Computed values

HSE06 run on RhTiAs in F-43m, +2% uniaxial deformation along [111], cell otherwise fixed finished: calculated smallest direct gap = 2.334 eV, energy relative to the unstrained cell = 4.940 meV/atom, uniaxial stress, positive in tension = 5.513 GPa
HSE06 run on Pt2Hf3SSe9 in P3m1, ε_[1-100] = +1%, uniaxial finished: calculated smallest direct gap = 1.605 eV
vdW-DF3-opt2 run on SnS in P63mc, in the SnSe lattice finished: calculated smallest direct gap = 0.446 eV [measured: unstrained SnS (alpha-SnS, orthorhombic Pnma): smallest direct gap 1.39 eV (single crystal, 27 K, spectroscopic ellipsometry)]
HSE06 run on GaAgSe2O8 in C2/m, -3% equibiaxial strain in (001) finished: calculated smallest direct gap = 3.630 eV
LAK run on TiSiC2 in P63mc, -4.5% biaxial strain in the (10-10) plane, other dimensions held finished: calculated smallest direct gap = 1.261 eV
r²SCAN50 run on CaB2SiO6 in R-3 finished: calculated smallest direct gap = 11.67 eV
r²SCANh run on LaMoN3 in Pmc21 finished: calculated smallest direct gap = 2.423 eV
N12 run on Sr2Sb2O5 in C2/m finished: calculated smallest direct gap = 1.671 eV
SCAN run on PbCaAg2Br6 in R3 finished: calculated smallest direct gap = 2.901 eV
HSE12 run on Al2InN3 in P-3m1, ε_[11-20] = +0.8%, uniaxial finished: calculated smallest direct gap = 4.566 eV
HSE06 run on Be7CdS5Se3 in P3m1, +1% equibiaxial strain in (0001) finished: calculated smallest direct gap = 3.124 eV
GW (G0W0@r²SCAN) run on AlInP2 in P-4m2, +3% equibiaxial strain in (001) finished: calculated smallest direct gap = 2.496 eV [measured: In0.5Al0.5P (zincblende random alloy, F-43m): smallest direct gap 2.6 eV (film, low-temperature optical absorption)]
HSE06 run on ZrCu2MgTe4 in I-42m finished: calculated smallest direct gap = 1.633 eV
PBEsol run on ZnBeSTe in R3m finished: calculated smallest direct gap = 0.879 eV
HSE06 run on NaGeP in P3m1 finished: calculated smallest direct gap = 2.179 eV
r²SCAN0 run on La4Ba3O9 in R32 finished: calculated smallest direct gap = 5.305 eV
HISS+SOC run on Lu2Ge2O7 in Fd-3m, in the Lu2Si2O7 lattice finished: calculated smallest direct gap = 7.962 eV
DD-RSH-CAM run on Au2SiS3 in Cmc21 finished: calculated smallest direct gap = 3.275 eV
PBE0-1/3 run on PtSr2O4 in Cmmm, in the Ca2PtO4 lattice finished: calculated smallest direct gap = 4.558 eV
GW (G0W0@r²SCAN) run on AlScMgO4 in R3m finished: calculated smallest direct gap = 6.638 eV
HSE06 run on Al2InP3 in I-4m2 finished: calculated smallest direct gap = 2.571 eV
HSE06 run on Li2BaSe2 in I4/mmm finished: calculated smallest direct gap = 2.599 eV
rSCAN run on Cs2ScAlTe4 in C2, +1% biaxial strain in the (001) plane finished: calculated smallest direct gap = 2.276 eV
HSE06 run on PbCO2Cl in C2/m finished: calculated smallest direct gap = 4.381 eV
HSE06 run on BaSiP2O8 in C2/m, ε_[010] = -1%, uniaxial finished: calculated smallest direct gap = 7.397 eV
DD-RSH-CAM run on Te4Sb3AsCl4 in Cm, -2% biaxial strain in the (001) plane finished: calculated smallest direct gap = 1.313 eV
PBEsol run on CsLaSe2 in P-3m1 finished: calculated smallest direct gap = 2.417 eV
vdW-DF3-opt2 run on B3 BeTe finished: calculated smallest direct gap = 3.711 eV [measured: smallest direct gap 4.2 eV]
PBEsol run on full-Heusler AlFe2Ta, P = 4 GPa finished: calculated smallest direct gap = 0.303 eV
HSE12 run on Ga2ZnSiN4 in Pmm2 finished: calculated smallest direct gap = 2.949 eV
MN15 run on tetragonal ZrOS in P4/nmm finished: calculated smallest direct gap = 3.302 eV
HSE06@PBE run on NbNaN2 in R-3m finished: calculated smallest direct gap = 2.637 eV